Crystal, Symmetry, Case, Method, Remark, Computed band gap [eV], experiment
(010)-oriented Cd2HgSe2Te surface, #8, 4.4 Å film, SG4, -, 1.74, -
Ag2CdGeSe3Te, Cm, "(010) surface, 12.6 Å film", r²SCAN, -, 1.12, -
Ba2RuAlO6, #225, -, LDA, not the ground state, 0.00, -
ZrZn3, P63/mmc, "(0001) surface, 10.8 Å film", HSE, -, 0.00, -
In2AlPAs2, I-4m2, "(100) surface, 6.2 Å film", SCAN+rVV10, -, 0.63, -
(10-10)-oriented Fe2Mo surface, #194, 4.0 Å film, HSE, -, 0.00, -
LaSc5Al4, P4/mmm, "(110) surface, 9.5 Å film", HSE, -, 0.00, -
BaCo2B2, #139, -, HSE, -, 0.00, -
Fr4SbAs5, #8, -, MN12-SX, -, 0.65, -
(100)-oriented NbRh surface, #51, 20.4 Å film, r²SCAN, -, 0.00, "bulk NbRh (L1_0, P4/mmm): band gap = 0 eV (a metal, no gap)"
(10-10)-oriented Zr2Fe3Si surface, #194, 8.5 Å film, HISS, -, 0.00, -
Ga2Si2O7, P21/c, "(010) surface, 4.7 Å film", HSE, -, 4.29, -
CoPtNi2, #139, -, r²SCAN, -, 0.00, -
(100)-oriented BeGeN2 surface, #33, 5.1 Å film, GGA-PBEsol, -, 2.04, "bulk BeGeN2 (Pmc21): band gap = 4.9 eV (powder, diffuse reflectance)"
(11-20)-oriented SrZn2F6 surface, #162, 5.3 Å film, HISS, -, 8.00, -
VPd5Cu4, P4/mmm, "(101) surface, 11.8 Å film", HSE, -, 0.00, -
(110)-oriented CoPt2Ni4 surface, #12, 10.0 Å film, HISS, -, 0.00, -
(11-20)-oriented Sc2O surface, #164, 8.0 Å film, HSE, -, 0.00, -
Al2SeSTe, #9, -, HSE, -, 3.45, -
(100)-oriented GeSi3 surface, #115, "13.6 Å film, hydrogen-capped", LDA, -, 0.85, -
Pt5Cu7, #12, -, GGA-PBEsol, -, 0.00, -
A15 Nb3Sn, Pm-3n, -, HSE, -, 0.00, "band gap = 0 eV (A15, a metal, no gap)"
FeAu4, I4/mmm, -, HISS, -, 0.00, -
Zr4TaC4, #87, -, HSE, -, 0.00, -
TaRuCoGa, #216, -, HISS, -, 0.00, -
(110)-oriented MgAg8Sn2 surface, #12, 7.9 Å film, HSEsol, -, 0.00, -
In2TeSe, #186, "atomically thin sheet, 1 layer", rev-vdW-DF2, -, 1.05, -
(110)-oriented BaGeAs2 surface, #122, 10.5 Å film, r²SCAN, -, 1.10, -
CaPtSn, P-62m, -, HSE, -, 0.00, -
Cd4Se3Te, #8, -, GGA-PBEsol, -, 0.31, -
BaCo2F6, P-31m, "(11-20) surface, 5.3 Å film", HISS, -, 6.16, -
(110)-oriented BaSrZnP2 surface, #36, 8.2 Å film, HSE, -, 1.71, -